First-principles data

K2NiFeO4 (I-4)
functional: r2SCAN+U
calculated bandgap energy: 1.8 eV

Pd4H3 (R-3m)
functional: PBEsol
magnetic moment: 0.0 Bohr magnetons per atom

SrHgIn (P63/mmc)
functional: r2SCAN
magnetic moment: 0.0 Bohr magnetons per atom

Sr8Bi4Ta3SbO24 (P-1)
functional: a calculation of effective masses (r2SCAN on HSE06's structure, without spin-orbit coupling)
effective hole mass mh* along the direction of smallest mass: 0.83 m0
largest principal effective mass of holes: 2.79 m0
energy separation between the highest and second-highest valence bands at the VBM k-point: 0.03 eV
minimum interband spacing to the next-higher band over near-edge electron states: 0.64 eV
minimum VB1–VB2 splitting over states near the VBM: 0.00 eV
energy of the lowest opposite-spin conduction state above the conduction band minimum: 0.00 eV

Na2LiSbSe3 (P213)
functional: HSE06
calculated bandgap energy: 2.7 eV

Ca3UO6 (P21/c)
functional: r2SCAN
crystal density: 5.34 g/cm^3
E_compound − E_competing phases: 25 meV per atom
cohesion energy: 6.27 eV/atom

BeWO4 (I41/amd)
functional: an independent-particle absorption spectrum (r2SCAN, shifted to HSE06's gap)
optical absorption coefficient α at 589 nm: 0.00 per μm
refractive-index anisotropy at 589 nm: 0.105
calculated blueshift of the optical absorption onset from the electronic band gap: 0.19 eV

BaAcGaSi3 (P3m1)
functional: r2SCAN, for the best-conducting or the mean polarisation
remark: above a zero of ε1 at 2.38 eV that is too damped to count
lowest plasmon resonance energy (max-conductivity or avg. polarization): 12.45 eV

ZnAl2SiSe2 (I-4m2)
functional: r2SCAN+rVV10
volume: 23 Å3/atom

Na4Al3Si3O12I (P-43n)
functional: r2SCAN
volume: 16 Å3/atom
experiment: volume = 16.02 Å³/atom (293 K, diffraction)

SmBi(AsO4)2 (I-4)
functional: r2SCAN
remark: without LO-TO splitting
ω_max(Γ): 821 cm^-1

Pd3InH (Pm-3m)
functional: r2SCAN
crystal density: 10.92 g/cm^3
E_compound − E_competing phases: -76 meV per atom
cohesion energy: 3.88 eV/atom
D(EF): 0.10 per eV per atom

MgGePCl3 (Pm)
functional: r2SCAN+rVV10
heat of formation: -1.3 eV/atom

Ru3Be (P4/mmm)
functional: r2SCAN
volume: 12 Å3/atom

CaRu2Ge2 (I4/mmm)
functional: r2SCAN
crystal density: 7.13 g/cm^3
E_compound − E_competing phases: -78 meV per atom
cohesion energy: 5.05 eV/atom
D(EF): 0.38 per eV per atom

AlAsO4 (P3121)
functional: r2SCAN+D4
magnetic moment: 0.0 Bohr magnetons per atom